Calculated properties

- orthorhombic ZrTi2SiO8 (Cmmm): GGA-PBEsol mean atomic volume 10.3 Å3/atom
- trigonal RhCu2 (P-3m1): r²SCAN mean atomic volume 12.4 Å3/atom
- NbAl5 (R-3c): GGA-PBEsol mean atomic volume 16.1 Å3/atom
- TiPt2 (I4/mmm): r2SCAN+D3(BJ)+SOC mean atomic volume 15.3 Å3/atom
- tetragonal ordered AlAs0.5Sb0.5 (P-4m2), -2.4% biaxial strain in the (001) plane: rSCAN mean atomic volume 25.4 Å3/atom
- TaWS2Se2 (P3m1): rVV10 mean atomic volume 20.7 Å3/atom
- orthorhombic Au2CdHfSe2Te2 (Fmm2): MACE-MPA-0 (machine-learned potential) mean atomic volume 31.0 Å3/atom
- orthorhombic HfIn5 (Cmmm): HSE mean atomic volume 23.7 Å3/atom
- chalcopyrite MgSiN2: GGA-PBEsol mean atomic volume 10.6 Å3/atom
- Tl2SnPbTe3 (Cm): LC-ωPBE+SOC (remark: doubtful: it relaxed to a cell whose proportions differ from the given one's by over 8%) mean atomic volume 35.5 Å3/atom
- rhombohedral NiAl4 (R-3m): EAM (force field) mean atomic volume 15.6 Å3/atom
- tetragonal Zr3AuZn2 (P4/mmm): SevenNet-l3i5 (machine-learned potential) mean atomic volume 19.4 Å3/atom
- cubic MnAl (Pm-3m): HSE mean atomic volume 14.9 Å3/atom
- ThCr2Si2-type SrCo2Si2: r²SCAN mean atomic volume 16.5 Å3/atom
- cubic PdSn2 (Fm-3m), -1.5% uniaxial strain along [001]: revTPSS mean atomic volume 22.3 Å3/atom [lab value: unstrained PdSn2 (I41/acd): volume 21.37 Å³/atom (diffraction)]
- FeSi2 (Fm-3m), -0.5% biaxial strain in the (111) plane: HSE mean atomic volume 12.5 Å3/atom [lab value: unstrained FeSi2 (P4/mmm): volume 12.47 Å³/atom (diffraction)]